DFT (PBEsol) run on delafossite PdCoO2 (R-3m) finished: lattice constant a = 2.813 Å, lattice constant c = 17.63 Å, density = 8.133 g/cm³, mean distance to the nearest neighbour = 1.909 Å, shortest distance between two atoms = 1.885 Å; vs expt.: a = 2.83, c = 17.73 Å (3R delafossite, 300 K)
DFT (PBEsol) run on Mg8S6SeTe (Cm) finished: density = 2.554 g/cm³, mean distance to the nearest neighbour = 2.472 Å, lattice constant a = 27.50 Å, lattice constant b = 4.100 Å, lattice constant c = 7.082 Å, β of the conventional cell = 104.9 °
DFT (PBEsol) run on GeSiO4 (C222_1, no. 20), (110) surface plane, 10.0 Å slab finished: surface energy = 1.06 J/m²
TPSS run on ilmenite-type magnesium metasilicate, (0001) surface plane, 4.6 Å slab finished: ionization energy = 4.46 eV